| crystal | space group | functional | bulk elastic modulus [GPa] | lab value |
|---|---|---|---|---|
| Cu₃AsSe₄ | P4̄3m | r2SCAN | 69 | - |
| Sr2AgScO4 | P4/mmm | LDA | 106 | - |
| Sr2TiPt7P3 | I-4m2 | r2SCAN | 154 | - |
| CaPb₃Te₄ | R3̄m | r2SCAN+rVV10 | 44 | - |
| Ti₈N₅ | R3̄m | r2SCAN | 212 | - |
| Mg3Nb6O11 | P-3m1 | PBEsol | 195 | - |
| HgInAsSe | R3m | r2SCAN | 53 | - |
| PaAl₄ | Imma | r2SCAN | 101 | - |
| Ho2Pd2In | P4/mbm | r2SCAN | 96 | - |
| PbCu₃Ni₄V₁₆O₄₈ | C2 | r2SCAN | 65 | - |
| SnSe₃ | P2₁/m | r2SCAN+rVV10 | 21 | - |
| SiAs₄Te₇ | P3̄m1 | r2SCAN+D4 | 36 | - |
| Mg₅CdS₆ | C2/m | r2SCAN+rVV10 | 82 | - |
| Hf4AlSi | P4/mcc | r2SCAN | 131 | - |
| wurtzite InSb | - | r2SCAN+rVV10 | 46 | InSb (F-43m): bulk modulus = 46.2 GPa |
| trirutile-type Bi₂MgO₆ | - | r2SCAN+U+rVV10 | 147 | - |
| NbSn | P6₃/mmc | r2SCAN | 112 | - |
| Sc₅Pd₂Ga₅ | Immm | r2SCAN | 97 | - |
| HfTeSe | P2₁/m | r2SCAN+rVV10 | 28 | - |
| Tm₇TiTa₈C₁₆ | P1̄ | PBEsol | 240 | - |
| Sc5InN4 | R-3m | r2SCAN | 152 | - |
| Ac₄Ir₂I | R3̄m | r2SCAN+D4 | 35 | - |
| OsGa15Si8Te8 | C2 | r2SCAN+rVV10 | 60 | - |
| L21 CeCu₂In | - | r2SCAN | 79 | bulk modulus = 97 GPa (295 K, powder X-ray diffraction under pressure) |